First-principles data

Ge7C (space group P3m1), +0.8% (0001) biaxial strain by r²SCAN → lattice constant a 3.856 Å, lattice constant c 12.66 Å, density 5.298 g/cm³, mean distance to the nearest neighbour 2.292 Å, shortest distance from C to its first shell of neighbours 2.015 Å, longest distance from C to its first shell of neighbours 2.300 Å
wurtzite indium antimonide (space group P63mc) by GGA-PBE → lattice constant a 4.661 Å, lattice constant c 7.670 Å, density 5.444 g/cm³, mean distance to the nearest neighbour 2.859 Å, shortest distance from Sb to its first shell of neighbours 2.859 Å, longest distance from Sb to its first shell of neighbours 2.869 Å [experimental value: InSb (F-43m): density = 5.78 g/cm³ (300 K); InSb (P63mc): a = 4.571, c = 7.522 Å (nanostructure, X-ray diffraction)]
Sc5InYN7 (space group Cm) by GGA-PBEsol → lattice constant a 10.67 Å, lattice constant b 3.224 Å, lattice constant c 9.661 Å, density 5.292 g/cm³, mean distance to the nearest neighbour 2.225 Å, β of the conventional cell 96.00 °
indium (space group Pm-3m), P = 1 GPa by GGA-PBE → lattice constant a 3.057 Å, density 6.671 g/cm³, mean distance to the nearest neighbour 3.057 Å, shortest distance from In to another atom 3.057 Å [experimental value: In (face-centred tetragonal, I4/mmm) at ambient pressure: density = 7.29 g/cm³ (293 K, X-ray diffraction)]
CsGdCdSe3 (space group Cmcm) by PBE+U → lattice constant a 4.346 Å, lattice constant b 16.36 Å, lattice constant c 11.31 Å [experimental value: a = 4.278, b = 15.832, c = 11.155 Å (153 K, diffraction, on the paper's own axes)]
InSc2YN4 (space group I-4m2), -1% axial strain in the [110] direction by GGA-PBEsol → lattice constant a 4.609 Å, lattice constant c 9.266 Å, density 5.899 g/cm³, mean distance to the nearest neighbour 2.241 Å, shortest distance from Y to its first shell of neighbours 2.307 Å, longest distance from Y to its first shell of neighbours 2.395 Å
Ta2Nb2AsBi3 (space group C2), -2% (001) biaxial strain by DFT-LDA → lattice constant a 5.113 Å, lattice constant b 11.96 Å, lattice constant c 5.252 Å, density 12.92 g/cm³, mean distance to the nearest neighbour 2.671 Å, shortest distance from Bi to its first shell of neighbours 2.705 Å
Zn5CdS5Se (space group P3m1), -2% (11-20) biaxial strain by GGA-PBE → lattice constant a 3.889 Å, lattice constant c 19.00 Å, density 4.443 g/cm³, mean distance to the nearest neighbour 2.356 Å, shortest distance from Se to its first shell of neighbours 2.421 Å, longest distance from Se to its first shell of neighbours 2.447 Å
Ti3SrBa2O9 (space group Cmmm), +1.6% axial strain in the [100] direction by r²SCAN → lattice constant a 5.708 Å, lattice constant b 16.79 Å, lattice constant c 3.951 Å, density 5.698 g/cm³, mean distance to the nearest neighbour 2.145 Å, shortest distance from O to its first shell of neighbours 1.975 Å
hafnium silicon telluride (space group P4/nmm), +3% axial strain in the [110] direction by PBE+D3(BJ) → lattice constant a 3.712 Å, lattice constant c 9.004 Å, density 8.947 g/cm³, mean distance to the nearest neighbour 2.750 Å, shortest distance from Te to its first shell of neighbours 2.877 Å, longest distance from Te to its first shell of neighbours 2.924 Å [experimental value: unstrained HfSiTe (P4/nmm): a = 3.67, c = 9.73 Å, density = 8.47 g/cm³ (calculated from lattice parameters)]
PdPtSi2 (space group P21/m), -1.5% axial strain in the [100] direction by GGA-PBEsol → lattice constant a 5.487 Å, lattice constant b 3.556 Å, lattice constant c 5.997 Å, density 10.15 g/cm³, mean distance to the nearest neighbour 2.418 Å, shortest distance from Pt to its first shell of neighbours 2.422 Å
KNaH2Te2 (space group Pm) by GGA-PBE → lattice constant a 4.668 Å, lattice constant b 5.420 Å, lattice constant c 7.023 Å, density 3.043 g/cm³, mean distance to the nearest neighbour 2.159 Å, β of the conventional cell 101.3 °
BiSb5Te9, 2D sheet, uniaxial ε = +0.5% along the shortest lattice translation by GGA-PBE → lattice constant a 4.351 Å, lattice constant b 22.51 Å, mean distance to the nearest neighbour 3.052 Å, height between the outermost atoms 7.478 Å, shortest distance from Te to its first shell of neighbours 2.994 Å, longest distance from Te to its first shell of neighbours 3.257 Å
SnCsI2Br perovskite (space group P4/mmm) by GGA-PBEsol → lattice constant a 6.180 Å, lattice constant c 5.752 Å, density 4.424 g/cm³, mean distance to the nearest neighbour 3.231 Å, shortest distance from Br to its first shell of neighbours 2.876 Å, longest distance from Br to its first shell of neighbours 2.876 Å
Sn2Cu3Ag3 (space group Pmm2) by GGA-PBEsol → lattice constant a 4.514 Å, lattice constant b 5.760 Å, lattice constant c 4.962 Å, density 9.673 g/cm³, mean distance to the nearest neighbour 2.751 Å
SnGeSi6 (space group R3m), P = 1 GPa by GGA-PBE → lattice constant a 7.953 Å, lattice constant c 9.713 Å, density 3.369 g/cm³, mean distance to the nearest neighbour 2.411 Å, shortest distance from Ge to its first shell of neighbours 2.426 Å, longest distance from Ge to its first shell of neighbours 2.576 Å
Si2GeSn (space group P-4m2), -1% axial strain in the [001] direction by r²SCAN → lattice constant a 4.093 Å, lattice constant c 5.743 Å, density 4.272 g/cm³, mean distance to the nearest neighbour 2.471 Å, shortest distance from Sn to its first shell of neighbours 2.563 Å, longest distance from Sn to its first shell of neighbours 2.563 Å
SnInAg2 (space group P3m1), +1% (0001) biaxial strain by GGA-PBEsol → lattice constant a 3.292 Å, lattice constant c 17.99 Å, density 8.835 g/cm³, mean distance to the nearest neighbour 2.891 Å, shortest distance from Sn to its first shell of neighbours 2.918 Å, longest distance from Sn to its first shell of neighbours 3.292 Å
TeSO6 (space group R-3) by GGA-PBEsol → lattice constant a 4.657 Å, lattice constant c 12.26 Å, density 5.534 g/cm³, mean distance to the nearest neighbour 1.703 Å, shortest distance from S to its first shell of neighbours 1.666 Å, longest distance from S to its first shell of neighbours 1.666 Å
ZnMn2CdTe4 (space group Cm), +1% (001) biaxial strain by GGA-PBEsol → lattice constant a 14.75 Å, lattice constant b 4.479 Å, lattice constant c 7.642 Å, density 5.343 g/cm³, mean distance to the nearest neighbour 2.689 Å, shortest distance from Cd to its first shell of neighbours 2.810 Å
Cu3CdO4 (space group P3m1) by GGA-PBE → lattice constant a 3.275 Å, lattice constant c 11.09 Å, density 5.916 g/cm³, mean distance to the nearest neighbour 1.989 Å
GeBi2S2Te2 (space group Cm), at 4 GPa by r²SCAN (remark: doubtful) → lattice constant a 12.79 Å
KCu4As2 (space group R-3m), +3% biaxial strain in the (0001) plane by GGA-PBE → lattice constant a 4.265 Å, lattice constant c 25.80 Å, density 5.433 g/cm³, mean distance to the nearest neighbour 2.622 Å, shortest distance from Cu to its first shell of neighbours 2.468 Å, longest distance from Cu to its first shell of neighbours 3.124 Å [experimental value: unstrained KCu4As2 (CaCu4P2 type, R-3m): a = 4.12, c = 25.956 Å]
AlGa5P2As4 (space group R3), P = 2 GPa by GGA-PBEsol → lattice constant a 6.764 Å, lattice constant c 19.33 Å, density 4.797 g/cm³, mean distance to the nearest neighbour 2.377 Å, shortest distance from Ga to its first shell of neighbours 2.352 Å, longest distance from Ga to its first shell of neighbours 2.442 Å
EuSiSb2 (space group P3m1) by GGA-PBEsol → lattice constant a 3.940 Å, lattice constant c 9.209 Å, density 5.680 g/cm³, mean distance to the nearest neighbour 2.703 Å
In2BSb3 (space group P-3m1), -2% biaxial strain in the (11-20) plane by r²SCAN → lattice constant a 3.425 Å, lattice constant c 13.72 Å, density 7.096 g/cm³, mean distance to the nearest neighbour 2.849 Å, shortest distance from In to its first shell of neighbours 3.293 Å, longest distance from In to its first shell of neighbours 3.513 Å
TaMo5N6 (space group C2/m), -1.2% uniaxial strain along [010] by GGA-PBEsol → lattice constant a 12.41 Å, lattice constant b 2.811 Å, lattice constant c 7.540 Å, density 10.43 g/cm³, mean distance to the nearest neighbour 2.153 Å, shortest distance from N to its first shell of neighbours 2.141 Å
VInPb2O6 (space group Pmm2) by rev-vdW-DF2 → lattice constant a 3.785 Å, lattice constant b 7.612 Å, lattice constant c 5.106 Å, density 7.632 g/cm³, mean distance to the nearest neighbour 1.979 Å, shortest distance from O to its first shell of neighbours 1.657 Å
tellurium diiodide (space group P42/mnm), P = 1 GPa by PBE+D3(BJ) → lattice constant a 8.044 Å, lattice constant c 3.993 Å, density 4.902 g/cm³, mean distance to the nearest neighbour 2.994 Å, shortest distance from Te to its first shell of neighbours 2.994 Å, longest distance from Te to its first shell of neighbours 2.994 Å
VMo2TiTe8 (space group Pm) by PBE+D3(BJ) → lattice constant a 6.435 Å, lattice constant b 3.441 Å, lattice constant c 12.98 Å, density 7.576 g/cm³, mean distance to the nearest neighbour 2.710 Å, β of the conventional cell 90.68 °
MnFe2Co (space group P2/m) by GGA-PBE → lattice constant a 2.460 Å, lattice constant b 4.001 Å, lattice constant c 4.702 Å, density 8.225 g/cm³, mean distance to the nearest neighbour 2.443 Å, β of the conventional cell 100.2 °
In2SbAs (space group P-4m2) by GGA-PBEsol → lattice constant a 4.444 Å, lattice constant c 6.296 Å, density 5.693 g/cm³, mean distance to the nearest neighbour 2.695 Å